Simulation summary

We ran r2SCAN+rVV10 on Cu3 Nb1 S2 Te2 (Cmm2) and found that its ρ is 5.47 g cm⁻³, its signed distance to the hull of all other phases (positive above) is 39 meV atom⁻¹ and its cohesive energy is 4.30 eV/atom.

When Fe2 H13 La3 (R-3m) is calculated with r2SCAN meta-GGA, the formation energy per atom is -0.49 eV/atom.

When Al1 K4 Na1 S4 (I-4) is calculated with DFT (PBE), the magnetization M is 0.00 μB per atom.

We ran r2SCAN meta-GGA on Pt1 Si39 (I-4) and found that its formation energy per atom is 0.01 eV/atom.

We ran r2SCAN meta-GGA on Lu1 Na1 O2 (Fd-3m) and found that its formation energy per atom is -3.06 eV/atom.

We ran r2SCAN meta-GGA on K2 Re3 Se6 (C2/c) and found that its V/N is 24.8 Å³/atom.

When B1 C1 Lu1 Re2 (Cmcm) is calculated with DFT-LDA, the ρ is 15.02 g cm⁻³ and the DOS at EF is 0.32 per eV per atom.

We ran r2SCAN meta-GGA on Al6 H1 Sc2 (Imm2) and found that its magnetization M is 0.00 μB per atom.

When the (11-23) Ba1 Be6 Ni12 surface (R-3m) (non-spin-polarized) is calculated with r2SCAN meta-GGA, the specific surface energy is 2.05 J/m².

We ran VASP (PBEsol) on GaAs grown in a hydrogen ambient (10^0 bar, 900 °C, anion share 0.54) with Be at a doping level of 10^18.85 cm⁻³ and found that its log10 of the hole concentration in cm⁻³ is 18.85, its acceptor energy level is 0.0202 eV and its solute supersaturation Δμ is -0.985 eV.

We ran r2SCAN+rVV10 on PdBi2 (Fm-3m) and found that its V/N is 25.9 Å³/atom. Measurements on PdBi2 (I4/mmm) find a volume of 24.46 Å³/atom (diffraction).

We ran our DFT code (PBEsol) on Si: the Si(001) surface with 1 Cl, 1 Ge and 3 H added, structure f8aa60 and found that its energy change from the start is -3.58 eV.

When H3 O9 P3 Sc2 (P63/m) is calculated with r2SCAN meta-GGA, the ρ is 2.34 g cm⁻³, the signed distance to the hull of all other phases (positive above) is 8 meV atom⁻¹ and the cohesive energy is 5.41 eV/atom.

When Al1 O2 Tl1 (R32) is calculated with an optimally tuned hybrid (PBE-based), the tuned short-range exact-exchange mixing parameter is 27.5 % and the position variance ⟨r²⟩ − ⟨r⟩² of the tuning Wannier function is 1.25 Å².

When Bi1 Br2 O2 Y1 (P21/m) is calculated with HSE06 hybrid DFT, the theoretical E_gap is 4.63 eV.

We ran our DFT code (r2SCAN) on aluminum-doped 4H-SiC with a doping concentration of 10^20.48 cm⁻³, grown at 2100 °C, an anion share of 0.9 and a hydrogen pressure of 10^−1 bar (remark: hydrogen from H2 or its compound with the anion, whichever gives it the lower chemical potential) and found that its log10 of the hole concentration in cm⁻³ is 20.48, its log10(compensating charge concentration [cm^-3]) is 16.75 and its solute supersaturation Δμ is -0.0679 eV.